Calculated properties

Li₂TlGaSe₂Te₂ in P1 | PET-OMAD-S (machine-learned potential) | E_form -0.6 eV per atom
ordered Ba₀.₂₅Sr₀.₇₅O₂ in Fmmm, -2% uniaxial strain parallel to [001] | PET-OMAD-S (machine-learned potential) | elastic strain energy 3.735 meV atom⁻¹ | uniaxial stress (tension positive) -3.919 GPa
CaMnAsH in P4/nmm, at 5 GPa | DFT (PBEsol) | atomic volume 14 A^3/atom
Cu₂Se₃ in Cmcm, biaxially strained by +0.8% in the (010) plane | rev-vdW-DF2 | atomic volume 21 A^3/atom
Na2CdBr4 in Cmmm, -1.5% uniaxial strain along [001] | DFT (LDA) | atomic volume 27 A^3/atom
Pt₂Pb₅ in R3̄m | BEEF-vdW | electronic DOS in a window of about ±0.2 eV centered on the Fermi energy 0.508 states/eV per atom
C22H12N2O2S in P-1 | HSE06+D3(BJ) | calculated energy band gap 1.6 eV
RuO₄ in C2/c | rev-vdW-DF2 | calculated energy band gap 2.3 eV
LaNiO3 in Pm-3m | r2SCAN+rVV10 (remark: doubtful: it includes the strain energy of another functional's geometry) | E_form -2.6 eV per atom
L10 VRh, -1% uniaxial strain parallel to [100] | r2SCAN+SOC | atomic volume 13 A^3/atom [lab value: unstrained VRh (P4/mmm): volume 13.58 Å³/atom (diffraction)]
CaCu₂Al in P6₃/mmc | DFT (r2SCAN) | E_form -0.3 eV per atom
Ni5LiP in P4/mmm, +4.5% uniaxial strain along [110] | LDA+SOC | total magnetic moment per atom 0.0 μ_B/atom
Pt₂NiSn in P4/mmm | hybrid DFT (HSE06) | atomic volume 15 A^3/atom
Zr₂CoAu₃ in P4mm | MACE-MPA-0 (machine-learned potential) (remark: without LO-TO splitting) | top zone-centre optical mode 194 cm^-1
Pt₂Si₃ in P6₃/mmc, +0.5% uniaxial strain parallel to [112̄0] | WC | electronic DOS in a window of about ±0.2 eV centered on the Fermi energy 0.294 states/eV per atom
Al₂CuAgO₄ in P6̄m2 | DFT (LDA) | atomic volume 10 A^3/atom
C4H16B5NO11 in P1, -0.75% biaxial strain in the (001) plane | rVV10 (remark: doubtful: the cell isn't fully relaxed) | harmonic mean of the directional hole effective masses 7.639 m₀ | elastic strain energy 0.123 meV atom⁻¹ | average in-plane normal stress (+ tensile, − compressive) -0.216 GPa
Ge₉Si₂C in P3m1 | MACE-MPA-0 (machine-learned potential) | bulk modulus 71 GPa
CuGeF₆ in P3 | DFT (r2SCAN) | crystallographic density Dx 4.396 g/cm³ | nearest-neighbor distance averaged over all atoms 1.824 angstrom | lattice parameter a 4.949 angstrom | c lattice constant 13.37 angstrom
CsRbCdNiF₆ in F4̄3m, FM spin arrangement | hybrid DFT (HSE06) (remark: doubtful: it includes the strain energy of another functional's geometry) | E_form -2.6 eV per atom
CaZnSi in P6̄m2 | DFT (PBEsol) | electronic DOS in a window of about ±0.2 eV centered on the Fermi energy 0.428 states/eV per atom | mean Fermi speed 4.921 10⁵ m/s | Hill-averaged shear modulus GH 40.81 GPa | E_Hill 99.55 GPa | elastic stiffness c11 151.3 GPa | elastic stiffness c12 40.23 GPa
TiWMoCo in Imm2, +0.5% uniaxial strain parallel to [010] | EAM (force field) | atomic volume 15 A^3/atom
RuRhFe₂P₄ in Pm | MACE-MPA-0 (machine-learned potential) (remark: without LO-TO splitting) | top zone-centre optical mode 404 cm^-1
Zn₄SiGeO₈ in C2/m | SevenNet-l3i5+D3(BJ) (machine-learned potential) (remark: without LO-TO splitting) | top zone-centre optical mode 695 cm^-1